Calculated properties

PET-OMat-S (machine-learned potential) run on FePdPtAu5 in Pmm2 (remark: not the ground state; without LO-TO splitting) finished: maximum zone-center phonon frequency (no LO-TO splitting) = 171 cm⁻¹
r2SCAN+D3(BJ) run on LiBi4Nb3O14 (lithium bismuth niobium oxide) in No. 15 (remark: without LO-TO splitting) finished: maximum zone-center phonon frequency (no LO-TO splitting) = 855 cm⁻¹
GGA-PBEsol run on Ti2Pd2Co2ZnAl in P-4m2 (remark: without LO-TO splitting) finished: maximum zone-center phonon frequency (no LO-TO splitting) = 361 cm⁻¹
r2SCAN+D3(BJ) run on C1 S2 in No. 136, biaxially strained by +1.5% in the (001) plane (remark: without LO-TO splitting) finished: maximum zone-center phonon frequency (no LO-TO splitting) = 1545 cm⁻¹; vs experimental value: unstrained C1 S2 (Cmce): highest zone-centre phonon 1530 cm⁻¹ (ATR infrared)